formula; space group; method; remark; result; measured
GaCr2C; P63/mmc; LDA; -; formation enthalpy -0.22 eV atom⁻¹; -
MnCuO2; C2/m; rVV10; -; atomic volume 11.8 Å³/atom; volume 11.38 Å³/atom (diffraction)
GdFeO3; Pnma; LAK; without LO-TO splitting; top zone-centre optical mode 630 cm⁻¹; highest zone-centre phonon 640.5 cm⁻¹ (powder, 80 K, Raman)
VPbO3Cl; Pnma; PBE+U; -; formation enthalpy -2.01 eV atom⁻¹; -
wurtz-stannite CdLi2GeS4; -; HSEsol; -; formation enthalpy -0.97 eV atom⁻¹; -
FeTi; Pm-3m; r2SCAN; -; atomic volume 12.7 Å³/atom; volume 13.18 Å³/atom (diffraction)
cubic RbBH4; F-43m; HSE06+D3; -; atomic volume 13.2 Å³/atom; -
Sn7Ru3; Im-3m; r2SCAN; -; cell length a 9.402 Å; a = 9.35 Å (D8f)